Crystal  Space group  Case  Method  Result  measured
Pt2ZnGe2  P-3m1  at 4 GPa  DFT-PBEsol  DOS within ~0.2 eV of EF 0.425 states/eV per atom  -
trigonal Ni₃PdPt₂  P3m1, trigonal  -  WC  net spin moment 0.52 μ_B/atom  -
orthorhombic AlZr₆Mg  Cmmm, orthorhombic  P4/mmm order  MS-PBEl  DOS within ~0.4 eV of EF 0.914 states/eV per atom  -
tetragonal Al₄Co₂RhRu  I4/mmm, tetragonal  -  DFT-HSE06  C33 402.1 GPa; C44 142.2 GPa; ν (Hill average) 0.225; polycrystalline longitudinal sound velocity 7.386 km s⁻¹; polycrystalline shear wave velocity 4.402 km s⁻¹; elastic-constant Debye temperature TD 631.0 K  -
monoclinic TiTaSi₃C₅  Cm, monoclinic  -1% uniaxial strain along [001]  DFT-r2SCAN  DOS within ~0.2 eV of EF 0.169 states/eV per atom; strain energy per atom 1.377 meV/atom; σ (uniaxial, tension positive) -3.643 GPa  -
LaF3  P63/m  -  HSEsol  computed lowest direct band-gap energy E_dir 9.887 eV  LaF3 (P-3c1): band gap = 9.7 eV
tetragonal Pd₄TaW  P4/mmm, tetragonal  -  SCAN  computed bandgap energy 0.00 eV  -
tetragonal Sr₄PBiO  I4mm, tetragonal  -  DFT-HSE06  formation enthalpy -1.63 eV/atom  -
monoclinic Ga₄SnS₇  Pc, monoclinic  -1% biaxial strain in the (001) plane  DFT-PBEsol  cell volume per atom 22.7 Å³/atom  unstrained Ga4SnS7 (Pc): volume = 22.91 Å³/atom (293 K, diffraction)
rhombohedral Cu₃KRb₂As₂  R-3m, rhombohedral  -  MACE-MPA-0 (machine-learned potential)  incompressibility 20 GPa  -
In8O8Te3S  P4/mmm  on the lattice of Bi8O8Te3S  DFT-PBEsol  computed bandgap energy 0.00 eV  -
monoclinic V₂ZrHfSe₈  P2/m, monoclinic  -  rev-vdW-DF2  cell parameter a 6.215 Å; cell length b 3.594 Å; unit cell dimension c 12.00 Å; volumetric mass density 6.215 g/cm^3; mean distance to the closest neighbouring atom 2.593 Å; angle β between the conventional lattice vectors a and c 90.02 deg  -
chalcopyrite AlCuS₂  -  -2% biaxial strain in the (110) plane  DFT-PBEsol  median photon energy hν for optical transitions 5.941 eV; strain energy per atom 7.341 meV/atom; half-trace of the in-plane stress tensor (compression negative) -3.163 GPa  -
Cr3Se4  R-3  -  DFT-PBEsol  computed bandgap energy 0.00 eV  -
hexagonal GaW₃C₂  P6₃/mmc, hexagonal  on the lattice of Ta3GaC2  DFT-r2SCAN  DOS within ~0.4 eV of EF 0.618 states/eV per atom  -
tetragonal Co₄TaGe₆  I-42m, tetragonal  -  PET-OMat-S (machine-learned potential)  lowest zone-centre optic mode frequency (negative when imaginary) 41.56 1/cm  -